| Formula | Space group | System | Theory | Remark | Calculated E_g [eV] | measured |
|---|---|---|---|---|---|---|
| BaAgTeF | P4/nmm | - | r2SCAN meta-GGA | - | 2.2 | - |
| Mg2ZnO3 | P-6m2 | +1% biaxial (0001) strain at constant perpendicular cell length | DFT (PBE) | - | 1.8 | - |
| C15 HfV2 | Fd-3m | +2% biaxial strain in the (001) plane, other dimensions held | DFT-LDA | - | 0.0 | unstrained HfV2 (C15 Laves (MgCu2 type), Fd-3m): band gap = 0 eV (a metal, no gap) |
| MoSeTe | Pm | +0.8% equibiaxial strain in (001) | HSE06@PBE | - | 1.1 | - |
| ottemannite ditin trisulfide | - | - | HSE06 hybrid DFT | - | 1.1 | band gap = 1.14 eV (powder, optical measurement) |
| ordered Mg0.5Cd0.25Zn0.25Se | Pm | -2% [100] uniaxial strain | r²SCAN+D3(BJ) | - | 2.3 | - |
| LaAgO2 | P63/mmc | at a pressure of 20 GPa | HSE06@PBE | - | 4.2 | - |
| MgSr2TeO6 | P4/mmm | at a pressure of 6 GPa | HSE03 | - | 0.2 | - |
| ordered W0.5Mo0.5O3 | Amm2 | - | r²SCAN+rVV10 | - | 0.4 | - |
| Ti2SiGe | C2/m | -3.6% biaxial strain in the (010) plane, other dimensions held | r²SCAN+rVV10 | - | 0.0 | - |
| K3SbTe4 | I-43m | - | B3LYP | doubtful: the step to a band edge, which was taken from another method's bands, may not hold here | 1.3 | - |
| Ti3AlN | Pm-3m | at a pressure of 6 GPa | PBE0 | - | 0.0 | - |
| SrSnBi2 | I4/mmm | +1.6% [110] uniaxial strain | DFT (PBEsol) | - | 0.0 | - |
| Sb2TeSe | P3m1 | -1% biaxial strain in the (0001) plane | HSEsol | doubtful: the step to a band edge, which was taken from another method's bands, may not hold here | 0.2 | - |
| rutile germanium oxide | - | +1.5% [110] uniaxial strain | HSE06+D3(BJ) | - | 3.0 | unstrained GeO2 (rutile, P42/mnm): band gap = 4.68 eV (10 K, optical absorption) |
| SbB7N8 | Cmm2 | - | DFT-LDA | - | 0.0 | - |